{"formula": "MnFePd2Ni4 intermetallic", "sg": "P4/mmm, no. 123", "case": "substitutional copper impurity at the palladium site (next to 4 Fe and 8 Ni), under +0.5% of biaxial strain in the (001) plane, 12.5% Cu", "xc": "DFT-PBEsol", "remark": "doubtful: the average over energy may be far from the value at the Fermi level itself, and can even change the other way", "near-EF spin polarization [%]": -25.84}
{"formula": "HfZr2Co3", "sg": "P-3m1", "xc": "PBEsol+DMFT", "largest local d moment surviving at long times in the paramagnet [Bohr magnetons]": 0.454, "largest instantaneous d-electron local moment [Bohr magnetons]": 1.482, "quasiparticle mass enhancement 1/Z": 1.645}
{"formula": "In2Ga6As6BiP", "sg": "Pm", "xc": "DFT-PBEsol", "ΔHf [eV per atom]": -0.19}
{"formula": "Fe5Si3", "sg": "P63/mcm", "xc": "DFT-r2SCAN", "density of electronic states g(E) within roughly 0.4 eV on either side of the Fermi level [states/eV per atom]": 0.696, "near-EF spin polarization [%]": -60.68, "highest spin moment of any atom [Bohr magnetons]": 2.307, "experiment": "ordered moment 1.55 μB (Mn5Si3 type, for Fe, other of two inequivalent Fe sites)"}
{"formula": "anatase titanium(IV) oxide", "sg": "I41/amd, no. 141", "case": "neutral oxygen vacancy, 30-atom cell", "xc": "DFT-r2SCAN", "calculated maximum gap around the Fermi energy [eV]": 2.610, "calculated highest occupied to lowest unoccupied eigenvalue gap [eV]": 0.000, "experiment": "undoped TiO2 (I41/amd): optical gap 3.2 eV (the edge, not the first allowed direct transition, at room temperature, by optical absorption)"}
{"formula": "Rb2AsOF5", "sg": "I4mm, no. 107", "xc": "SevenNet-0 (machine-learned potential)", "frequency of the lowest Γ-point optical mode (negative values denote imaginary frequencies) [cm^-1]": 17.42}
{"formula": "MgCdHg3Te5 (magnesium cadmium mercury telluride)", "sg": "Cm, no. 8", "case": "substitutional phosphorus impurity at the tellurium site (next to 3 Cd and 1 Hg), 1 in 15", "xc": "BLYP+D3(BJ)", "ΔE_sub [eV]": 0.94}
{"formula": "RbLiZnO2 (rubidium lithium zinc oxide)", "sg": "C2/m, no. 12", "case": "(110)-oriented surface, 12.7 Å film", "xc": "HISS", "VBM depth below vacuum [eV]": 4.57}
{"formula": "VPtSSe3", "sg": "Cm", "case": "sheet, 1 layer", "xc": "r2SCAN+D3(BJ)", "highest spin moment of any atom [Bohr magnetons]": 1.235}
{"formula": "Ba2Cu6P3 (barium copper phosphide)", "sg": "P-62m, no. 189", "case": "(10-10)-oriented surface, 13.3 Å film", "xc": "DFT-HSE06", "remark": "doubtful", "E_vac − EF [eV]": 2.40}
{"formula": "Ca5Ag2Al intermetallic", "sg": "Fmmm, no. 69", "case": "neutral aluminum vacancy, 32-atom cell", "xc": "DFT-PBEsol", "density of electronic states g(E) within roughly 0.4 eV on either side of the Fermi level [states/eV per atom]": 0.738}
{"formula": "Zr3Ir intermetallic", "sg": "I-42m, no. 121", "case": "(101)-oriented surface, 12.5 Å film", "xc": "DFT-r2SCAN", "E_vac − EF [eV]": 3.82}
{"formula": "Sb4S2SeTe3", "sg": "Cm, no. 8", "case": "two-dimensional crystal, 1 layer", "xc": "r2SCAN+D3(BJ)", "remark": "doubtful", "VBM depth below vacuum [eV]": 6.03}
{"formula": "HfNb3WC5 (hafnium niobium tungsten carbide)", "sg": "R3m, no. 160", "case": "substitutional vanadium impurity at the hafnium site, 1 in 4", "xc": "r2SCAN+D3(BJ)-ATM+SOC", "remark": "doubtful: the cells may differ in a second way, such as a distortion that only some of them made, so their differences needn't come from the stated change", "density of electronic states g(E) within roughly 0.4 eV on either side of the Fermi level [states/eV per atom]": 0.351}
{"formula": "KInTe2 (potassium indium telluride)", "sg": "I4/mcm, no. 140", "case": "neutral native tellurium interstitial, 32-atom cell", "xc": "DFT-r2SCAN", "max. displacement of host atoms [Å]": 1.313}
{"formula": "CsCuF3", "sg": "P4/mbm", "case": "(101) surface, 10.0 Å film", "xc": "DFT-r2SCAN", "surface energy γ [J m⁻²]": 0.37}
{"formula": "Hf2TiPt2Ni2As4", "sg": "Pm, no. 6", "case": "substitutional cobalt impurity at the nickel site (9-fold site), 1 in 6", "xc": "DFT-PBEsol", "density of electronic states g(E) within roughly 0.4 eV on either side of the Fermi level [states/eV per atom]": 0.361}
{"formula": "SrAu11Cu intermetallic", "sg": "P-1, no. 2", "case": "neutral gold vacancy (next to 10 Au), 26-atom cell", "xc": "DFT-r2SCAN", "density of electronic states g(E) within roughly 0.4 eV on either side of the Fermi level [states/eV per atom]": 0.255}
{"formula": "iron cyanamide (FeCN2)", "sg": "P63/mmc, no. 194", "xc": "DFT-r2SCAN", "remark": "not the ground state; doubtful: the run may have ended in a false, metastable or unconverged electronic or spin state", "density of electronic states g(E) within roughly 0.2 eV on either side of the Fermi level [states/eV per atom]": 0.367, "near-EF spin polarization [%]": -100}
{"formula": "YCu2As2 (yttrium copper arsenide)", "sg": "P-3m1, no. 164", "case": "(11-20)-oriented surface, 8.1 Å film", "xc": "DFT (LDA)", "remark": "doubtful: it includes the strain energy of another functional's geometry", "surface energy γ [J m⁻²]": 1.09}
{"formula": "Fe4Co5", "sg": "I4/mmm", "case": "Ru substituting for Fe, 1 in 12", "xc": "r2SCAN+rVV10", "density of electronic states g(E) within roughly 0.4 eV on either side of the Fermi level [states/eV per atom]": 0.588, "near-EF spin polarization [%]": -52.55, "total magnetic moment per cell [Bohr magnetons]": 61.51, "highest spin moment of any atom [Bohr magnetons]": 3.013}
{"formula": "Sr2Co3O5 (strontium cobalt oxide)", "sg": "Immm, no. 71", "xc": "DFT-r2SCAN", "density of electronic states g(E) within roughly 0.4 eV on either side of the Fermi level [states/eV per atom]": 0.504, "near-EF spin polarization [%]": -81.15, "highest spin moment of any atom [Bohr magnetons]": 2.567}
{"formula": "Y2NiN2 (yttrium nickel nitride)", "sg": "I4/mmm, no. 139", "case": "substitutional cobalt impurity at the nickel site, 1 in 5", "xc": "DFT-HSE06", "remark": "doubtful: it includes the strain energy of another functional's geometry", "ΔE_sub [eV]": 0.10}
{"formula": "diantimony trisulfide (Sb2S3)", "case": "two-dimensional crystal", "xc": "HSE03", "VBM depth below vacuum [eV]": 5.85}
{"formula": "barium fluosilicate (BaSiF6)", "sg": "Fm-3m, no. 225", "xc": "DFT-HSE06", "length of lattice vector a [Å]": 8.569, "mass density [g/cc]": 2.950, "mean nearest-neighbour distance [Å]": 1.804, "minimum distance between any two atoms [Å]": 1.692, "experiment": "BaSiF6 (R-3m): density 4.279 g/cm³"}
{"formula": "Sr2CaI6", "sg": "C2/m", "xc": "vdW-DF2", "average volume per atom [Å³ per atom]": 46.9}
{"formula": "Zr2VCoCu2 intermetallic", "sg": "C2/m, no. 12", "xc": "DFT-r2SCAN", "ΔHf [eV per atom]": -0.08}
{"formula": "Zn8S3Se2Te3", "sg": "Pm, no. 6", "case": "substitutional phosphorus impurity at the selenium site (site 2 of 2), 1 in 4", "xc": "DFT-HSE06", "calculated maximum gap around the Fermi energy [eV]": 1.718, "calculated highest occupied to lowest unoccupied eigenvalue gap [eV]": 0.000}
{"formula": "Co6Hf2ZrSi6 (cobalt hafnium zirconium silicide)", "sg": "Fmmm, no. 69", "xc": "DFT-r2SCAN", "density of electronic states g(E) within roughly 0.4 eV on either side of the Fermi level [states/eV per atom]": 0.486}
{"formula": "LiSrAs (lithium strontium arsenide)", "sg": "Pnma, no. 62", "case": "(010)-oriented surface, 4.5 Å film", "xc": "r2SCAN+rVV10", "surface energy γ [J m⁻²]": 0.87}
{"formula": "Zr6NO", "sg": "R-3, no. 148", "case": "substitutional arsenic impurity at the nitrogen site, 1 in 4", "xc": "DFT-HSE06", "ΔE_sub [eV]": 2.76}
{"formula": "Ta3Ga2N (tantalum gallium nitride)", "sg": "P4132, no. 213", "xc": "MS-B86bl", "remark": "doubtful: the average over energy may be far from the value at the Fermi level itself, and can even change the other way", "density of electronic states g(E) within roughly 0.4 eV on either side of the Fermi level [states/eV per atom]": 0.405}